Calculated properties

HSE12 predicts that V$_2$CrS$_6$ (space group #162) has a computed E$_{gap}$ of 0.00 eV.

DFT-LDA predicts that HfV$_3$C$_4$ (space group #221) has a computed E$_{gap}$ of 0.00 eV.

HSE predicts that VTaO$_4$ (space group #109) has a computed E$_{gap}$ of 2.79 eV.

HISS+SOC predicts that In3Al4P7 (space group R3m) (on the lattice of In3Al4As7) has a computed E$_{gap}$ of 2.35 eV.

HSE predicts that PtTe (space group P42/mmc) has a computed E$_{gap}$ of 0.00 eV. When PtTe (R-3m) is measured, the band gap is 0 eV (a metal, no gap).

TM predicts that D019 MoRh3 (space group P63/mmc) has a computed E$_{gap}$ of 0.00 eV.

mBJ predicts that double perovskite Ba$_2$ScTaO$_6$ has a computed E$_{gap}$ of 4.30 eV. In the lab, Ba2ScTaO6 (Fm-3m) shows a band gap of 4.66 eV (powder, diffuse reflectance).

r²SCAN gives Rb2Cd2H4ClF (space group I4/mmm) a computed E$_{gap}$ of 0.00 eV.

HISS+SOC gives K$_2$GaYO$_4$ (space group #10) a computed E$_{gap}$ of 5.23 eV.

HSE gives SnGeSeTe (space group #160) a computed E$_{gap}$ of 0.65 eV.

HSE predicts that MgZrN$_2$ (space group #166) has a computed E$_{gap}$ of 2.04 eV.

DD-PBE0 gives Li$_2$HfF$_6$ (space group #162) a computed E$_{gap}$ of 12.88 eV.